{"formula": "InAlPSb", "sg": "Pmm2", "xc": "PBE0", "calculated bandgap [eV]": 1.42}
{"formula": "orthorhombic TiMoN", "sg": "Cmmm", "xc": "GGA-PBEsol", "calculated bandgap [eV]": 0.00}
{"formula": "tetragonal scandium niobate", "sg": "P-4m2", "case": "pressure: 3 GPa", "xc": "GW (G0W0@PBE)", "remark": "doubtful: the step to a band edge, which was taken from another method's bands, may not hold here", "calculated bandgap [eV]": 3.00, "measured": "ScNbO4 (P2/c): optical gap = 4.8 eV (from a fit with excitons, not a Tauc plot, at room temperature, by diffuse reflectance, on a powder)"}
{"formula": "rhombohedral Nb5CN4", "sg": "R-3m", "case": "pressure: 5 GPa", "xc": "GGA-PBEsol", "calculated bandgap [eV]": 0.00}
{"formula": "trigonal PbSiC2", "sg": "P3m1", "case": "-0.5% (10-10) biaxial strain", "xc": "HSE06@PBE", "calculated bandgap [eV]": 1.44}
{"formula": "InGa2Al2Sb5", "sg": "Imm2", "case": "+2% biaxial strain in the (100) plane", "xc": "SCAN", "remark": "doubtful: the gap is so narrow that the bands may be crossed or inverted", "calculated bandgap [eV]": 0.12}
{"formula": "ZnSnCd2O4", "sg": "I4mm", "case": "on the lattice of ZnSnGe2O4", "xc": "rev-vdW-DF2", "calculated bandgap [eV]": 0.00}
{"formula": "trigonal Al2SSe2", "sg": "P3m1", "case": "pressure: 3 GPa", "xc": "GW (G0W0@PBE)", "calculated bandgap [eV]": 1.08}
{"formula": "trigonal BaCa2S3", "sg": "P-3m1", "xc": "GGA-PBEsol", "calculated bandgap [eV]": 1.84}
{"formula": "monoclinic BiGaO3", "sg": "C2/m", "xc": "HSE06@PBE", "calculated bandgap [eV]": 2.62}
{"formula": "monoclinic Hf2TiC3", "sg": "P2/m", "case": "-3.6% equibiaxial strain in (001), other strain components zero", "xc": "GGA-PBEsol", "calculated bandgap [eV]": 0.00}
{"formula": "monoclinic CdSnO2", "sg": "P21/m", "case": "pressure: 4 GPa", "xc": "PBE0@PBE", "calculated bandgap [eV]": 1.53}
{"formula": "Ga3PSb2", "sg": "Imm2", "xc": "r²SCAN+D3(BJ)", "calculated bandgap [eV]": 0.53}
{"formula": "Bi3SbTe6", "case": "atomically thin sheet", "xc": "optB86b-vdW", "calculated bandgap [eV]": 0.87}
{"formula": "Ga2PAs", "sg": "P3m1", "case": "P3m1 order with 33% unlike pairs", "xc": "GW (G0W0@PBE)", "calculated bandgap [eV]": 1.81, "measured": "Ga2PAs (alloy, F-43m): band gap = 2.0 eV (300 K)"}
{"formula": "tetragonal PbSrTiSnO6", "sg": "P4/mmm", "case": "constrained to the PbSrZrSnO6 lattice", "xc": "vdW-DF-C09", "calculated bandgap [eV]": 0.83}
{"formula": "cubic Rb2AgInF6", "sg": "Fm-3m", "xc": "GW (G0W0@PBEsol)", "calculated bandgap [eV]": 4.37}
{"formula": "trigonal Ge5Si2C", "sg": "P3m1", "case": "+3% strain along [11-20], no Poisson relaxation", "xc": "GFN1-xTB (tight binding)", "calculated bandgap [eV]": 0.00}
{"formula": "trigonal Hf2ZrNb3N6", "sg": "P3m1", "case": "+2% (0001) biaxial strain", "xc": "LDA", "calculated bandgap [eV]": 0.00}
{"formula": "tetragonal PbTiO3", "sg": "P4mm", "xc": "GGA-PBEsol", "remark": "doubtful: it relaxed to a cell whose proportions differ from the given one's by over 8%", "calculated bandgap [eV]": 1.63}
{"formula": "monoclinic Mn2IrPd", "sg": "C2/m", "xc": "TPSS", "calculated bandgap [eV]": 0.00}
{"formula": "trigonal Sc2Ge2S5", "sg": "P-3m1", "xc": "LDA", "calculated bandgap [eV]": 0.71}
{"formula": "bronze-phase titanium dioxide", "xc": "PBEsol+U", "calculated bandgap [eV]": 3.02, "measured": "band gap = 3.0 eV (TiO2 (B), n-type)"}
{"formula": "TaInS2", "sg": "P-6m2", "case": "+1.5% uniaxial strain along [1-100]", "xc": "AM05", "calculated bandgap [eV]": 0.00}
{"formula": "ferroelectric lithium niobate", "sg": "R3c", "case": "-1% (10-10) biaxial strain", "xc": "HSE06@PBE", "calculated bandgap [eV]": 5.44, "measured": "unstrained LiNbO3 (trigonal, R3c): band gap = 4.0 eV"}
{"formula": "tetragonal lanthanum niobate", "sg": "P-4m2", "xc": "GW (G0W0@PBEsol)", "calculated bandgap [eV]": 2.57, "measured": "LaNbO4 (monoclinic fergusonite, C2/c): band gap = 4.35 eV (powder, UV-vis diffuse reflectance)"}
{"formula": "spinel CdAl2O4", "sg": "Fd-3m", "xc": "HSE06@PBE", "calculated bandgap [eV]": 4.40}
{"formula": "cubic potassium calcium fluoride", "sg": "Pm-3m", "xc": "WC", "calculated bandgap [eV]": 6.32, "measured": "KCaF3 (Pnma): band gap = 10.86 eV"}
{"formula": "tetragonal SrCuMnAs2", "sg": "I-4m2", "xc": "GGA-PBEsol", "calculated bandgap [eV]": 0.00}
{"formula": "trigonal Cd4Pb2SeS5", "sg": "P3m1", "xc": "GLLB-SC", "calculated bandgap [eV]": 2.12}
{"formula": "4H-zinc sulphide", "case": "+1.5% equibiaxial strain in (0001), other strain components zero", "xc": "PBEsol+U", "calculated bandgap [eV]": 2.17, "measured": "unstrained ZnS (4H, P63mc): band gap = 3.85 eV"}
{"formula": "hexagonal zinc oxide", "sg": "P63mc", "xc": "HSE06@PBE", "calculated bandgap [eV]": 2.38, "measured": "ZnO (wurtzite, P63mc): band gap = 3.2 eV"}